## AgYS₂ [P2/m]
PET-OMat-S (machine-learned potential) results
volume per atom: 23.6 Å3/atom

## SeO₃ [P2₁/c]
HSE06+D3(BJ) results
volume per atom: 14.7 Å3/atom
experimental value: SeO3 (P-421c): volume = 15.32 Å³/atom (diffraction)

## RhSi₂ [I4/mcm]
hybrid DFT (HSE06) results
volume per atom: 13.8 Å3/atom

## ScBiSbInO₆ [R3]
MACE-MPA-0 (machine-learned potential) results
volume per atom: 15.2 Å3/atom

## Ga₅InB₂Sb₈ [R3m], -1% uniaxial strain along [11-20]
MACE-MPA-0+D3(BJ) (machine-learned potential) results
volume per atom: 26.5 Å3/atom

## Al₄Ga₃InSb₈ [R3m]
MACE-MPA-0 (machine-learned potential) results
volume per atom: 30.6 Å3/atom

## B1 CaO, -1% biaxial strain in the (111) plane
PET-OMAD-S (machine-learned potential) results
volume per atom: 13.3 Å3/atom
experimental value: unstrained CaO (Fm-3m): volume = 13.95 Å³/atom (298 K, diffraction)

## cubic perovskite SrSiO₃, at 5 GPa
rigid-ion Morse (force field) results
volume per atom: 10.2 Å3/atom
experimental value: SrSiO3 (C2/c) at ambient pressure: volume = 14.92 Å³/atom (293 K, diffraction)

## Au₂AgTeSe₃I [Cm]
DFT (PBEsol) results
volume per atom: 26.9 Å3/atom

## LiZnSH [R-3m]
MS0 results
volume per atom: 14.5 Å3/atom

## Ni2PtAg3Bi6 [R-3], -1% biaxial strain in the (0001) plane
hybrid DFT (HSE06) results
volume per atom: 23.0 Å3/atom

## GaHf₂C [P6₃/mmc]
DFT (PBEsol) results
volume per atom: 15.9 Å3/atom

## Ga₄PAsSb₂ [Pmm2], -0.75% uniaxial strain along [010]
DFT (PBEsol) results
volume per atom: 24.7 Å3/atom

## In₃Ir₂TiZr₂ [Amm2]
DFT (PBEsol) results
volume per atom: 18.9 Å3/atom

## Si₂CSn [Fmm2]
PET-MAD-S 1.6 (machine-learned potential) results
volume per atom: 18.5 Å3/atom

## PbAs₂O₆ [P-31m]
PET-OMat-S (machine-learned potential) results
volume per atom: 13.3 Å3/atom